Formula & Symmetry & Case & Theory & Remark & Result & experimental value \\
\hline
ordered Sn₀.₂Si₀.₈C & Cm & neutral C vacancy (site 3 of 5), 30 atoms per supercell, pure elements as reference & MACE-MPA-0 (machine-learned potential) & - & formation energy 1.12 eV & - \\
SrCuNiF₆ & C2 & neutral Cu interstitial, periodic cell with 27 atoms & r2SCAN & - & calculated widest gap near the Fermi level 1.532 eV; calculated gap between filled and empty levels 0.000 eV & - \\
Ti₅Sn₃ & P6₃/mcm & substitutional K on the Ti site (15-fold site), substitution level 1/20 & HSE06 & - & substitution energy 3.43 eV & - \\
Cu2FeAlO4 & P-3m1 & (10-10) surface, 7.3 Å film & r²SCAN+rVV10 & doubtful: it includes the strain energy of another functional's geometry & surface energy 1.11 J/m2 & - \\
germanium(II) iodide & P3̄m1 & 2D form, 4 ML & r²SCAN+rVV10 & - & cleavage energy 0.21 J/m2 & - \\
Ti5C4O & Immm & (001) surface, 22.8 Å film & r²SCAN+rVV10 & - & density of states within about 0.2 eV of the Fermi level 0.256 states/eV per atom & - \\
orthorhombic ruthenium diboride & - & (100)-oriented surface, slab thickness = 8.6 Å & r²SCAN+rVV10 & - & calculated band gap 0.00 eV & bulk RuB2 (orthorhombic layered, puckered boron honeycomb, Pmmn): band gap 0 eV (metallic, no gap) \\
AgBiSTe & P4/nmm & (100)-oriented surface, slab thickness = 9.4 Å & r2SCAN & - & mean distance to the nearest neighbour 2.655 Å; distance between the film's outermost nuclei 8.233 Å; shortest distance between two atoms 2.523 Å & - \\
2H-gold & - & (112̄0)-oriented surface, slab thickness = 7.2 Å & r2SCAN & - & calculated band gap 0.00 eV & bulk Au (Fm-3m): band gap 0 eV (a metal, no gap) \\
Ta₅Ti₃Si₈ & Cm & - & HSE06 & - & calculated band gap 0.00 eV & - \\
Mg₄Sn₃ & Immm & neutral Sn interstitial, periodic cell with 35 atoms & r2SCAN & - & density of states within about 0.4 eV of the Fermi level 0.344 states/eV per atom & - \\
L12 Ni3Fe & Pm-3m & Mo substituting for Fe, 11.1% Mo & PBEsol & - & density of states within about 0.4 eV of the Fermi level 0.910 states/eV per atom; spin polarisation near the Fermi level -47.92 %; net spin moment of the cell 38.43 μB; largest spin moment on one atom 2.945 μB & - \\
CrPd₄ & - & thin (001)-oriented layer, slab thickness of about 8 Å & TM & not the ground state & density of states within about 0.2 eV of the Fermi level 1.109 states/eV per atom; spin polarisation near the Fermi level 53.66 %; largest spin moment on one atom 3.432 μB & - \\
Ta₃W₂Mo & Cmmm & substitutional Ag on the Mo site, dopant: Ag, 16.7% & HSE06 & - & density of states within about 0.4 eV of the Fermi level 0.562 states/eV per atom & - \\
Cu₂HgSiS₄ & I4̄2m & - & MACE-MPA-0 (machine-learned potential) & - & elastic constant C44 33.96 GPa; Poisson's ratio (Hill average) 0.344; longitudinal speed of sound in a polycrystal 4.489 km/s; transverse speed of sound in a polycrystal 2.188 km/s; elastic Debye temperature 270.5 K & - \\
CaNiSb2 & P4/nmm & - & PBEsol & - & density of states within about 0.4 eV of the Fermi level 0.576 states/eV per atom & - \\
Au2Sn3 & R-3c & (10-11) surface, 5.9 Å film & HSE06 & doubtful: it includes the strain energy of another functional's geometry & surface energy 0.40 J/m2 & - \\
TaNb₄Ge₃ & I4/mcm & (100)-oriented surface, slab thickness = 10.1 Å & PBEsol & - & surface energy 2.65 J/m2 & - \\
Cs₂AlH₄F & P4/mmm & - & M05-2X & - & calculated band gap 4.76 eV & - \\
α-molybdenum diboride & P6/mmm & substitutional Zr on the Mo site, dopant: Zr, 5.56% & HSE06 & - & density of states within about 0.4 eV of the Fermi level 0.385 states/eV per atom & - \\
RbIO3 & Pmn21 & F substituting for O (2-fold site), 1 in 24 & PBEsol & doubtful & calculated widest gap near the Fermi level 0.892 eV & undoped RbIO3 (R3m): band gap 4.0 eV (powder) \\
akimotoite (magnesium metasilicate) & - & substitutional As on the Mg site, substitution level 1/8 & rev-vdW-DF2 & - & net spin moment of the cell 0.999 μB; largest spin moment on one atom 0.377 μB & - \\
ordered GaAs₀.₈Sb₀.₂ & I4̄ & - & PBEsol & - & volume 23.7 Å³/atom & - \\
Zr₆SiSb₂ & P6̄2m & (101̄0)-oriented surface, slab thickness = 19.5 Å & optPBE-vdW & - & density of states within about 0.2 eV of the Fermi level 0.659 states/eV per atom & - \\